Simulation summary

## rhombohedral cesium germanium trichloride [No. 160], +0.75% uniaxial strain along [1-100]
PBE results
remark: without LO-TO splitting
ω_max(Γ): 227 cm-1
experiment: unstrained CsGeCl3 (R3m): highest zone-centre phonon 237 cm⁻¹ (powder, unpolarised Raman)

## Pt2Ga3 [No. 164]
PBE results
remark: without LO-TO splitting
ω_max(Γ): 209 cm-1